BEEF-vdW run on ordered NbReS2.5Te1.5 (P3m1), +2% biaxial strain in the (0001) plane finished: atomic volume = 22 Å³ per atom
HSE06 run on AlB2-type manganese diboride (remark: not the ground state; doubtful: it relaxed to a cell whose proportions differ from the given one's by over 8%) finished: atomic volume = 9 Å³ per atom [measured: volume 7.93 Å³/atom (diffraction)]
GFN1-xTB (tight binding) run on AsGaIn3N3 (P3m1) finished: atomic volume = 18 Å³ per atom
PBEsol run on ordered GaP0.4As0.2Sb0.4 (I-4m2), -2% biaxial strain in the (001) plane finished: atomic volume = 23 Å³ per atom
r²SCAN run on GaNi9Sc2 (P4/mmm), -2.4% biaxial strain in the (001) plane (remark: doubtful) finished: atomic volume = 12 Å³ per atom
SevenNet-l3i5 (machine-learned potential) run on OSeZn2 (P4/nmm) finished: atomic volume = 15 Å³ per atom
r²SCAN run on Y4RuNi3 (I4/mmm), +0.75% biaxial strain in the (001) plane finished: atomic volume = 19 Å³ per atom
SevenNet-l3i5 (machine-learned potential) run on La2MgO6Ti (R-3) finished: atomic volume = 12 Å³ per atom [measured: La2MgO6Ti (P21/c): volume 12.10 Å³/atom (diffraction)]
PBEsol run on strontium pyrotantalate (Cmcm) finished: atomic volume = 14 Å³ per atom [measured: Sr2Ta2O7 (Cmc21): volume 13.84 Å³/atom (diffraction)]
PBEsol run on Ba6InAu (I4/mmm) finished: atomic volume = 46 Å³ per atom
r2SCAN-L run on Cr3Ir4 (I4/mmm) finished: atomic volume = 13 Å³ per atom
r²SCAN run on FH4Na5 (R-3m), -1% biaxial strain in the (0001) plane finished: atomic volume = 13 Å³ per atom
r²SCAN run on Pb4MgSe2Te3 (I4mm) finished: atomic volume = 31 Å³ per atom
r2SCAN+D3(BJ)-ATM run on BiGaPt2Zr2 (I-42d), +1% biaxial strain in the (110) plane finished: atomic volume = 21 Å³ per atom
r²SCAN run on In3Ga2BSb6 (P3m1), -2% biaxial strain in the (11-20) plane finished: atomic volume = 30 Å³ per atom
GAM run on CaLa2IrO6 (R-3) finished: atomic volume = 14 Å³ per atom
PBEsol run on ordered InSb0.2As0.8 (I4/mmm), at 1 GPa finished: atomic volume = 23 Å³ per atom
N12 run on SnTi2 (P6_3/mmc), -2.4% biaxial strain in the (10-10) plane finished: atomic volume = 17 Å³ per atom [measured: unstrained SnTi2 (P63/mmc): volume 17.81 Å³/atom (diffraction)]
r²SCAN run on ordered CsEuAs0.5Sb0.5 (P4mm) finished: atomic volume = 43 Å³ per atom
r²SCAN run on MgY2 (I4/mmm) finished: atomic volume = 30 Å³ per atom
PET-OMat-S (machine-learned potential) run on ordered Nb2W2.5Mo0.5 (P4/mmm), -0.8% uniaxial strain along [100] finished: atomic volume = 17 Å³ per atom
r²SCAN run on ordered Cu2Al0.5In0.5S3 (Cm), -1% uniaxial strain along [001] finished: atomic volume = 19 Å³ per atom
rev-vdW-DF2 run on Al2F8Pd (C2/m) (remark: doubtful) finished: atomic volume = 14 Å³ per atom
PBEsol+U run on NaScTe2 (R-3m) finished: atomic volume = 28 Å³ per atom